Calculated properties

Formula & Space group & System & lab value & Functional & Remark & Result \\
\hline
Hf1 S1 Se1 & - & two-dimensional structure & - & rSCAN & - & conduction-band effective mass 0.42 m₀ \\
ordered ZnSe$_{0.5}$Te$_{0.5}$ & R3m, no. 160 & - & - & DFT-PBE & - & C33 94.99 GPa; C44 21.49 GPa; Poisson's ratio ν$_{H}$ in the Hill approximation 0.288; aggregate compressional wave velocity V$_{P}$ 3.938 km/s; transverse elastic wave velocity in the polycrystal 2.149 km/s; elastic Debye temperature θ$_{D}$ 239.8 K \\
CoNi3Si8 & C2/m & - & - & DFT-PBE & - & density of states N(E) averaged over approximately E$_{F}$ ± 0.4 eV 0.217 states/eV per atom \\
titanium orthosilicate & Cmmm, no. 65 & ε$_{biax}$ = -1% in the (001) plane & - & hybrid DFT (HSE06) & - & calculated minimum direct energy gap 2.609 eV \\
ordered SrZr$_{0.5}$Ti$_{0.5}$O$_{3}$ & I4/m, no. 87 & - & - & DFT-PBE & - & calculated electronic band gap 2.8 eV \\
Ge4 Pb1 Si3 & P3m1, no. 156 & -4.5% (0001) biaxial strain, out-of-plane dimension fixed & - & DFT-PBEsol & doubtful & elastic strain energy 53.25 meV atom⁻¹ \\
Ba2 Nb1 Sb1 Te6 & P$\bar{3}$m1, no. 164 & under 3 GPa pressure & - & DFT-PBEsol & - & unit cell dimension a 7.406 Å; c 6.491 Å; crystallographic density D$_{x}$ 6.759 g/cm³; mean NN distance 2.992 Å; shortest Te–X distance (X in the first shell) 2.800 Å; longest Te–X distance (X = first-shell neighbor) 2.899 Å \\
beta-indium(II) selenide & P6$_{3}$/mmc, no. 194 & - & InSe (3-layer polytype, R3m): bulk modulus 24 GPa (single crystal, single-crystal X-ray diffraction under pressure) & PET-OMat-S+D3(BJ) (machine-learned potential) & - & K$_{0}$ 28 GPa \\
Sr2Mn3Ge5 & Ibam & - & - & DFT-PBE & - & enthalpy of formation -0.2 eV atom⁻¹ \\
Cu1 Ir1 & R$\bar{3}$m, no. 166 & - & - & SevenNet-l3i5 (machine-learned potential) & - & enthalpy of formation 0.1 eV atom⁻¹ \\
ordered SnS$_{0.75}$Se$_{0.25}$ & Cmmm, no. 65 & - & - & MACE-MPA-0 (machine-learned potential) & - & volume 26 A^3/atom \\
Ga2 N6 Sc3 Y1 & P3m1, no. 156 & - & - & DFT (r2SCAN) & - & enthalpy of formation -1.4 eV atom⁻¹ \\